| Formula | Space group | System | Functional | Remark | Result | experiment |
|---|---|---|---|---|---|---|
| CoNiSi | Pnma, No. 62 | under 5 GPa | PBEsol | - | density of states within about 0.4 eV of the Fermi level 0.768 states/eV per atom | - |
| Sc3FeGa3Ge2 | P-62m | - | r2SCAN | - | formation energy -0.6 eV/atom | - |
| CaNaAuGeS₄ | C2, No. 5 | -4.5% (010) biaxial strain, out-of-plane dimension fixed | r2SCAN | - | mean electron effective mass 0.53 m_e | - |
| BeCd3TeS3 | Amm2 | - | HSE06 | doubtful: two programs disagree under PBEsol | volume 25 Å³/atom | - |
| BaTi₂AlO₆ | Cm, No. 8 | - | r2SCAN | - | calculated band gap 0.3 eV | - |
| Pb5SSe4 | C2/m | - | PET-MAD-S 1.6 (machine-learned potential) | - | volume 29 Å³/atom | - |
| Sc₂Ni₂Ge₃ | Cmcm, No. 63 | - | HSE06 | - | density of states within about 0.4 eV of the Fermi level 0.333 states/eV per atom | - |
| V₆CrRu | P4/mmm, No. 123 | - | HSE06 | - | density of states within about 0.2 eV of the Fermi level 0.717 states/eV per atom | - |
| CsKCu2C4 | P4/mmm | on the lattice of KRbCu2C4 | r2SCAN | - | median energy of the optical transitions 4.449 eV | - |
| CdAl₂O₄ | P2₁/m, No. 11 | (001)-plane biaxial strain: +2% | r2SCAN | - | longest distance from Cd to its first shell of neighbours 2.711 Å | - |
| Co₂S | Cmcm, No. 63 | under 6 GPa | r2SCAN+D3(BJ) | - | density of states within about 0.2 eV of the Fermi level 0.809 states/eV per atom | - |
| Mg₂Hf₂SbAs | Cmcm, No. 63 | (001)-plane biaxial strain: +0.5% | r2SCAN | - | longest distance from Mg to its first shell of neighbours 3.267 Å; strain normal to the (001) plane -0.190 % | - |
| Bi₂O₂Te | I4/mmm, No. 139 | under +4.5% shear between [100] and [001] | HSE12s | - | calculated smallest direct gap 1.672 eV | - |
| SrPbZnSb₂ | Cmc2₁, No. 36 | - | optPBE-vdW | - | formation energy -0.4 eV/atom | - |
| BiTe | F4̄3m, No. 216 | - | MS1 | - | formation energy 0.2 eV/atom | BiTe (P-3m1): formation enthalpy = -34 kJ/mol, or -0.1762 eV/atom (298 K, EMF of concentration cells) |
| SiBi₄Se₇ | P3̄m1, No. 164 | -4.5% (0001) biaxial strain, out-of-plane dimension fixed | r2SCAN+rVV10 | - | energy relative to the unstrained cell 43.68 meV/atom; mean in-plane stress, positive in tension -6.208 GPa | - |
| Ni5Cu2 | Immm | - | EAM (force field) | - | bulk modulus 166 GPa | - |
| InB₃N₃P | Amm2, No. 38 | under 6 GPa | vdW-DF3-opt2 | - | calculated band gap 0.0 eV | - |
| CaYB₂Se₆ | R3̄, No. 148 | - | r2SCAN | doubtful: the average over energy may be far from the value at the Fermi level itself, and can even change the other way | density of states within about 0.2 eV of the Fermi level 0.707 states/eV per atom | - |
| Pd₂SiS₆ | C2/m, No. 12 | - | rev-vdW-DF2 | doubtful | mean electron effective mass 0.79 m_e | - |
| Ta₄Mo₃Ir | Pmmm, No. 47 | - | LDA | doubtful: it includes the strain energy of another functional's geometry | formation energy -0.3 eV/atom | - |
| Ti3Nb2Cr2 | C2/m | - | PBEsol | - | lowest optical phonon at the zone centre (negative if imaginary) 108.8 cm⁻¹ | - |
| TaMo₆ | R3̄m, No. 166 | - | PET-MAD-S 1.6 (machine-learned potential) | - | formation energy -0.1 eV/atom | - |
| MoPt3 | P63/mmc | - | vdW-DF | - | volume 16 Å³/atom | - |